Calculated properties

1. Ag₅InSn₂ (space group Pmm2): DFT-PBE D(E) averaged from about 0.4 eV below to about 0.4 eV above EF 0.303 states/eV per atom
2. ordered Mg₀.₅Zn₀.₅Te (space group P4̄m2), substitutional chlorine impurity at the tellurium site (Cl_Te), 1 in 16: DFT-r2SCAN substitution energy E_sub 0.6 eV
3. ordered In₀.₆Al₀.₄As₀.₈Sb₀.₂ (space group Cm), (0 1 0) surface plane, 8.5 Å film: HSE06+D3(BJ) ionization energy 5.5 eV
4. AgAlSSe (space group Cc): DFT-PBE highest Γ-point phonon frequency of the simulation cell 410.5 1/cm, hole effective mass (harmonic mean over directions) 0.493 m_0
5. MgAl2 (space group P-3m1), (10-11) surface, 7.6 Å film: DFT-PBEsol mean nearest-neighbor separation 2.834 Å, extent of the slab's atomic coordinates along the surface normal 7.487 Å, shortest interatomic distance 2.737 Å
6. ordered Al₀.₅Ga₀.₅H₃ (space group Imma): DFT-PBE lattice parameter a 6.494 Å, lattice constant b 6.578 Å, c-axis lattice parameter 9.265 Å
7. C₂NbTi (space group R3̄m), neutral vacancy on the carbon sublattice (V_C), 28-atom cell, from the pure elements: PET-OMAD-S (machine-learned potential) ΔEf 0.6 eV
8. AgAs₂Mn₂Pd (space group P4̄m2), (0 0 1) surface plane, 6.5 Å film: DFT-PBEsol (remark: not the ground state) D(E) averaged from about 0.2 eV below to about 0.2 eV above EF 0.264 states/eV per atom, spin polarization around the Fermi energy 60.43 %, largest on-site spin moment 3.917 Bohr magnetons
9. BCSc (space group P6₃/mmc), neutral vacancy on the boron sublattice (V_B), 24-atom cell: DFT-r2SCAN D(E) averaged from about 0.4 eV below to about 0.4 eV above EF 0.208 states/eV per atom
10. TiTaAlC (space group P-3m1): DFT-PBEsol lattice parameter a 3.056 Å, c-axis lattice parameter 13.76 Å
11. NTa₂ (space group P3̄m1), (101̄0) surface plane, 13.4 Å film: DFT-PBE D(E) averaged from about 0.2 eV below to about 0.2 eV above EF 0.571 states/eV per atom
12. ordered W₀.₅Mo₀.₅Te₂ (space group P2₁/m), substitutional antimony impurity at the tungsten site (Sb_W), 1 in 4: rVV10 D(E) averaged from about 0.4 eV below to about 0.4 eV above EF 0.430 states/eV per atom
13. Ba₂ClP (space group R3̄m), substitutional sulfur impurity at the chlorine site (S_Cl), 1 in 7: PBE0 theoretical HOMO-LUMO energy gap ΔEHL 1.671 eV, net μ_spin per cell 1 Bohr magnetons, largest on-site spin moment 0.102 Bohr magnetons
14. Ga₄Na (space group I4/mmm), (1 0 0) surface plane, 6.3 Å film: DFT-r2SCAN surface energy σ 0.7 J m-2
15. BiSbSe₂Te, 2D slab: revPBE+D3(BJ) (remark: doubtful) electron affinity (EA) 5.0 eV
16. CuSe2 (space group Pnnm): DFT-PBEsol D(E) averaged from about 0.4 eV below to about 0.4 eV above EF 0.455 states/eV per atom
17. GeHf₃O₁₆Si₂Sn₂ (space group Pmm2): DFT-PBE hole effective mass (harmonic mean over directions) 1.716 m_0
18. LaNaO₂ (space group I4₁/amd), (1 1 0) surface plane, 10.2 Å film: DFT-PBE electron affinity (EA) 1.7 eV
19. Ta (space group Im3̄m), (1 1 0) surface plane, 13.9 Å film: optB88-vdW D(E) averaged from about 0.2 eV below to about 0.2 eV above EF 1.268 states/eV per atom
20. O₃SnZn (space group R32): HSE06@PBE theoretical largest gap near EF 3.053 eV, theoretical HOMO-LUMO energy gap ΔEHL 3.053 eV [experiment: O3SnZn (R-3): optical gap 3.7 eV (at an unstated temperature, by optical absorption)]
21. AuIn₂ (space group P4/nmm), (1 0 0) surface plane, 3.5 Å film: r2SCAN+rVV10 D(E) averaged from about 0.2 eV below to about 0.2 eV above EF 0.385 states/eV per atom
22. scheelite-type NaO₄Re, (0 0 1) surface plane, 11.5 Å film: r2SCAN+rVV10 ionization energy 8.4 eV
23. Sb2Te3 (space group R-3m), sheet, 3 layers: DFT (LDA) electron affinity (EA) 4.7 eV
24. cadmoselite (CdSe), (101̄0) surface plane, 14.9 Å film: DFT (LDA) ionization energy 5.9 eV [experiment: CdSe (wurtzite, P63mc): ionisation energy 6.62 eV (photothreshold)]